DFT results

[PW91] TlCl (Pm-3m): V/N = 29 Å^3/atom [measured: volume 29.68 Å³/atom (diffraction)]